DFT results

| Compound | Symmetry | System | lab value | Theory | Remark | Result |
|---|---|---|---|---|---|---|
| Ba2YNbO6 | Fm-3m | -0.75% biaxial strain in the (110) plane | unstrained Ba2YNbO6 (Fm-3m): highest zone-centre phonon 806 cm⁻¹ (powder, Raman) | DFT (PBE) | without LO-TO splitting | highest optical phonon frequency at Γ 786 cm^-1 |
| CdZnW2O8 | P2 | +0.8% uniaxial strain along [001] | - | DFT (PBEsol) | - | calculated band-gap energy 2.88 eV |
| Ga₄Cu₃Ba | P4/mmm, tetragonal | - | - | PW91 | doubtful: it includes the strain energy of another functional's geometry | enthalpy of formation -0.20 eV per atom |
| TiSi₂O₆ | C2, monoclinic | -1% biaxial strain parallel to (100) | - | hybrid DFT (HSE06) | - | calculated band-gap energy 6.06 eV |
| In3GaSe3S | P3m1 | +2% biaxial strain in the (0001) plane, other dimensions held | - | MACE-MPA-0+D3(BJ) (machine-learned potential) | - | strain energy Es 6.947 meV per atom; average of the two in-plane principal stresses (tension taken as positive) 1.873 GPa |
| Pb2HfTiO6 | I4mm | - | - | DFT (PBEsol) | without LO-TO splitting | highest optical phonon frequency at Γ 812 cm^-1 |
| wurtzite AlN | - | uniaxially strained by +3% along [112̄0] | unstrained AlN (adamantine, P63mc): band gap 6.2 eV (300 K) | B3PW91 | - | calculated band-gap energy 5.81 eV |
| NbTaNa₂As₄ | C2/m, monoclinic | - | - | PET-OMat-S (machine-learned potential) | doubtful: it relaxed to a cell whose proportions differ from the given one's by over 8%; without LO-TO splitting | highest optical phonon frequency at Γ 245 cm^-1 |
| GeSSe | P3m1, trigonal | - | - | DFT-LDA | - | incompressibility 43 GPa |
| WMoSeS2Te | - | sheet, +1.6% uniaxial strain along a shortest lattice vector | - | DFT (PBEsol) | - | in-plane transverse strain -0.319 % |
| HfGeO₄ | P4̄2₁m, tetragonal | - | - | PBE0@PBE | - | calculated Eg^dir 5.119 eV |
| CuScOSe | Pmm2, orthorhombic | - | - | DFT (PBE) | - | enthalpy of formation -1.57 eV per atom |
| CuAu-ordered AlGaAs₂ | - | - | - | hybrid DFT (HSE06) | - | calculated band-gap energy 1.70 eV |
| Hf6CoBi2 | P-62m | - | - | MS2 | - | electronic DOS in a window of about ±0.2 eV centered on the Fermi energy 0.629 states/eV per atom |
| TaAlK₄Cl₁₂ | R3̄m, rhombohedral | - | - | LAK | doubtful: it includes the strain energy of another functional's geometry | enthalpy of formation -2.02 eV per atom |
| PtSnS₂Se₂ | - | two-dimensional crystal, under an in-plane biaxial strain of +2.4% | - | RPBE | doubtful | average electron effective mass 0.56 m_0 |
| wurtzite ZnSe | P63mc | +2% biaxial strain in the (0001) plane | - | DFT (PBE) | - | softest optical mode frequency at q = 0 (negative if unstable) 53.15 cm^-1 |
| PbCa₃ | Pm3̄m, cubic | uniaxially strained by -0.8% along [001] | - | DFT (PBEsol) | - | volume 31.0 Å3/atom |
| Pt₃Ti₃Ge₂Si | C222₁, orthorhombic | - | - | DFT (PBEsol) | - | directional harmonic mean hole mass ⟨1/mh*⟩⁻¹ 0.688 m_0 |
| TiCr₂S₄ | C2/m, monoclinic | uniaxially strained by +2% along [001] | - | DFT (PBEsol) | - | magnetic moment 0.85 μB per atom |
| Cu₁₀ScSr | P6/mmm, hexagonal | uniaxially strained by +1.5% along [0001] | - | DFT (PBE) | - | volume 15.4 Å3/atom |
| Zn₂SSe | Pmn2₁, orthorhombic | -0.8% biaxial strain parallel to (010) | - | Stillinger-Weber (force field) | - | strain energy Es 1.107 meV per atom; average of the two in-plane principal stresses (tension taken as positive) -1.043 GPa |
| HfNbSe₂Te₂ | P6̄m2, hexagonal | 3 GPa | - | PW91 | - | electronic DOS in a window of about ±0.2 eV centered on the Fermi energy 0.732 states/eV per atom |
| AlGaInN₃ | Imm2, orthorhombic | - | - | HSE06@PBE | - | calculated band-gap energy 2.22 eV |
| SbGaP2 | P3m1 | - | - | PET-OMat-S (machine-learned potential) | doubtful: it includes the strain energy of another functional's geometry | enthalpy of formation 0.02 eV per atom |
| CSi₇ | P3m1, trigonal | 6 GPa | - | GFN1-xTB (tight binding) | - | volume 18.2 Å3/atom |
| Zn₅S₄Te | I4̄m2, tetragonal | - | - | DFT (PBE) | - | calculated Eg^dir 1.083 eV |
| HfZr2SiO8 | P2/m | - | - | DFT (PBEsol) | - | Zr-site bond length averaged over the 6 nearest neighbours 2.085 Å |
| TaRuSr₂O₆ | P4/mmm, tetragonal | - | - | HSE03 | - | calculated band-gap energy 0.00 eV |
| CuCs₃F₅ | P4/mbm, tetragonal | - | - | DFT (PBE) | - | magnetic moment 0.11 μB per atom |
| Cu2MnSn | Cmcm | -2.25% biaxial strain in the (100) plane | unstrained Cu2MnSn (Heusler, Fm-3m): ordered moment 4.1 μB (for Mn) | optB88-vdW | - | electronic DOS in a window of about ±0.2 eV centered on the Fermi energy 0.509 states/eV per atom; spin polarization P close to the Fermi level -28.66 %; maximum site-projected spin moment 3.349 μB |
| TaZrHfN₃ | P3̄m1, trigonal | - | - | DFT (PBE) | - | electronic DOS in a window of about ±0.4 eV centered on the Fermi energy 0.327 states/eV per atom |